Calculated properties

DFT (LDA) run on hexagonal BaF2 (barium difluoride) [P6_3/mmc, hexagonal], under an applied pressure of 16 GPa finished: effective mass of electrons = 0.48 mₑ
DFT-PBEsol run on Cd2SiTe4 [I-42m] (remark: without LO-TO splitting) finished: highest Γ-point phonon frequency = 360 1/cm
PET-OMat-S (machine-learned potential) run on tetragonal TaW2SiMo2 [I4/mmm, tetragonal] finished: E_form = 0.0 eV atom⁻¹
N12 run on monoclinic C5Ge4Si7 [Pm, monoclinic] (remark: doubtful: it includes the strain energy of another functional's geometry) finished: E_form = 0.5 eV atom⁻¹
DFT-r2SCAN run on monoclinic Nb3NiO8 [Cm, monoclinic] finished: DOS near EF (about ±0.4 eV) = 0.206 states/eV per atom, spin polarisation in the vicinity of the Fermi level = -6.72 %, maximum spin magnetic moment on a single atom = 1.667 μB
vdW-DF-cx run on rhombohedral LiNbCl6 (lithium hexachloroniobate) [R-3, rhombohedral] finished: bulk modulus = 21 GPa
HSEsol run on hexagonal EuCu [P6_3/mmc, hexagonal] finished: DOS near EF (about ±0.2 eV) = 0.509 states/eV per atom, spin polarisation in the vicinity of the Fermi level = 27.91 %, maximum spin magnetic moment on a single atom = 7.002 μB
DFT-PBEsol run on VMn2Ge [P4/mmm] finished: magnetization M = 0.2 μB/atom
MACE-MPA-0 (machine-learned potential) run on hexagonal HfSn2 [P6_422, hexagonal] finished: E_form = -0.3 eV atom⁻¹
M11 run on orthorhombic CuCd2GaS4 [Pmn2_1, orthorhombic] (remark: doubtful) finished: k at 589 nm = 0.000
sX-LDA run on BaSrO4 [C2/m], at 4 GPa finished: calculated band gap Eg = 4.1 eV
rev-vdW-DF2 run on W2MoS4Te2 [Cm], +2% uniaxial strain along [010] finished: mh* (harmonic average over directions) = 0.846 mₑ, energy relative to the unstrained structure = 4.204 meV atom⁻¹, uniaxial stress (+ tensile, − compressive) = 3.314 GPa
DFT-PBEsol run on tetragonal Cs2MnCl4 (dicesium manganese tetrachloride) [I4/mmm, tetragonal] (remark: not the ground state) finished: magnetization M = 0.7 μB/atom
DD-PBE0 run on cubic potassium hexabromotellurate(IV), -1% [001] uniaxial strain finished: calculated minimum direct band gap = 3.686 eV
DFT-PBEsol run on cubic Ba2Ru2O7 [Fd-3m, cubic] finished: calculated band gap Eg = 0.0 eV
DFT-PBEsol run on monoclinic MgPb2SnTe4 [P2/m, monoclinic] finished: E_form = -0.5 eV atom⁻¹
DFT (LDA) run on tetragonal CuIn2BiSe2 [I-4m2, tetragonal] finished: calculated band gap Eg = 0.0 eV
r²SCAN+rVV10 run on orthorhombic NaNCO [Cmcm, orthorhombic] finished: Debye temperature (elastic) = 359.6 K
HSE06+D3(BJ) run on monoclinic Ti4SnS10 [C2/m, monoclinic] finished: calculated minimum direct band gap = 1.020 eV
r²SCAN+D3(BJ)-ATM run on tetragonal C4H12I2CuN20 [P4nc, tetragonal] finished: E_form = 0.0 eV atom⁻¹
DFT-HSE06 run on hexagonal SrHfO3 (strontium hafnium oxide) [P6_3/mmc, hexagonal] finished: calculated minimum direct band gap = 5.264 eV; vs measured: SrHfO3 (Pnma): band gap 6.1 eV (film, spectroscopic ellipsometry)
PET-OMat-S (machine-learned potential) run on hexagonal Mo4AlGeC2 [P-6m2, hexagonal], biaxially strained by -2.4% in the (10-10) plane finished: atomic volume = 13 A^3/atom
DFT-HSE06 run on rhombohedral SrZrPI [R3m, rhombohedral] finished: average electron speed at the Fermi level = 1.947 10⁵ m/s
DFT-PBEsol run on tetragonal TiNbAu8Ag2 [P4/mmm, tetragonal] finished: calculated density = 15.92 g cm⁻³, average nearest-neighbour interatomic distance = 2.835 Å, lattice parameter a = 2.898 Å, lattice constant c = 23.99 Å, ⟨dNN⟩ (Ti site, 12-fold coordination) = 2.816 Å